Simulation summary

| crystal | space group | system | method | remark | result | measured |
|---|---|---|---|---|---|---|
| In<sub>2</sub>BP<sub>2</sub>As | I-4m2 | - | DFT (PBEsol) | - | computed energy gap 0.00 eV | - |
| Sr<sub>4</sub>Hf<sub>3</sub>O<sub>10</sub> | I4/mmm | at a pressure of 15 GPa | B3LYP | - | computed direct band gap 5.891 eV | - |
| Hf3TiCu2 | Amm2 | - | PET-OMat-S (machine-learned potential) | - | lowest zone-centre optic mode frequency (negative when imaginary) 77.30 1/cm | - |
| MoRu<sub>3</sub> | Pmm2 | +1% uniaxial deformation along [010] | DFT (PBEsol) | - | mean atomic volume 13.8 Å³/atom | - |
| K2CdSiTe4 | I-42m | - | DFT (PBEsol) | - | VRH shear modulus G 10.29 GPa; Hill-averaged Young's modulus 26.29 GPa; C11 31.77 GPa; C12 13.16 GPa; C13 9.26 GPa | - |
| S | R-3m | - | HSE06+D3(BJ) | - | computed energy gap 0.00 eV | S (Fddd): band gap 2.5 eV |
| Re<sub>3</sub>Se<sub>2</sub>Te<sub>4</sub> | P-6m2 | - | rev-vdW-DF2 | - | mean atomic volume 24.6 Å³/atom | - |
| CuLuTe2 | R-3m | - | vdW-DF-cx | doubtful: the gap is so narrow that the bands may be inverted | electron band mass 0.22 m₀ | - |
| C<sub>5</sub>FeO<sub>5</sub> | C2/c | at a pressure of 6 GPa | r2SCAN+rVV10 | - | computed energy gap 3.64 eV | - |
| ScMnGe | Pnma | - | DFT (PBEsol) | - | density of electronic states g(E) within roughly 0.4 eV on either side of the Fermi level 0.812 states/eV per atom; maximum local spin moment 2.491 μB | - |
| Cs<sub>3</sub>H<sub>2</sub>F | Immm | - | PBEsol+D3 | - | enthalpy of formation -1.05 eV atom⁻¹ | - |
| CdCl2-type CoCl<sub>2</sub> | - | - | rev-vdW-DF2 | - | VRH shear modulus G 11.16 GPa; Hill-averaged Young's modulus 29.47 GPa; C11 63.97 GPa; C12 33.43 GPa; C13 10.66 GPa; C33 32.73 GPa | - |
| Sn4S5Te3 | P3m1 | -2% uniaxial strain along [1-100] | HSE06+D3(BJ) | - | computed energy gap 0.00 eV | - |
| Pr<sub>2</sub>Zr<sub>2</sub>O<sub>5</sub>S<sub>2</sub> | I4/mmm | - | r2SCAN meta-GGA | - | total magnetic moment per atom 0.36 μ_B/atom | - |
| Na<sub>2</sub>UO<sub>4</sub> | I4/mmm | - | r2SCAN meta-GGA | - | mean atomic volume 15.6 Å³/atom | Na2UO4 (Pccn): volume 14.49 Å³/atom (diffraction) |
| C8H7BrO2 | P-1 | - | HSE06+D3(BJ) | doubtful | directionally averaged hole effective mass (harmonic mean) 3.564 m₀ | - |